Calculated properties

Co2RhIr2 (space group Cmmm, no. 65) by r²SCAN => net magnetic moment 0.00 μB per atom
Sr6Ni2RuO12 (space group C2/m, no. 12) by r2SCAN+U => net magnetic moment 0.19 μB per atom
CaScMg2 (space group P4/mmm, no. 123) by r²SCAN => net magnetic moment 0.07 μB per atom
GaCrTe3 (space group P21/m) by r2SCAN+rVV10 => net magnetic moment 0.00 μB per atom
Ti6FeNi (space group I4/mmm, no. 139) by r²SCAN => net magnetic moment 0.00 μB per atom
Mn3Co (space group Immm, no. 71) by r²SCAN => net magnetic moment 0.00 μB per atom
RbMnPS4 (space group I4/mcm, no. 140) by r2SCAN+rVV10 => net magnetic moment 0.00 μB per atom
Fe2CuGa (space group P4/mmm, no. 123) by r²SCAN => net magnetic moment 1.27 μB per atom [experiment: Fe2CuGa (F-43m): saturation moment per atom 0.85 μB (polycrystal, 5 K, SQUID magnetometry at 5 T)]
Mg4IrIn (space group C2/c, no. 15) by r²SCAN => net magnetic moment 0.00 μB per atom
KCoH3 (space group P63/mmc) by r²SCAN => net magnetic moment 0.00 μB per atom
C8H9CuF8N4Sb (space group P4/nmm, no. 129) by r2SCAN+rVV10 => net magnetic moment 0.00 μB per atom
SrCu(CO3)2 (space group P-1, no. 2) by r2SCAN+U => net magnetic moment 0.10 μB per atom
PuCdBiSb (space group Pmmm, no. 47) by r2SCAN+rVV10 => net magnetic moment 0.00 μB per atom
K4CeAc3O8 (space group R-3m, no. 166) by r2SCAN+U => net magnetic moment 0.06 μB per atom
LaRu2 (space group P63/mmc, no. 194) by r²SCAN => net magnetic moment 0.00 μB per atom
ScCoRhSn (space group F-43m) by r²SCAN => net magnetic moment 0.00 μB per atom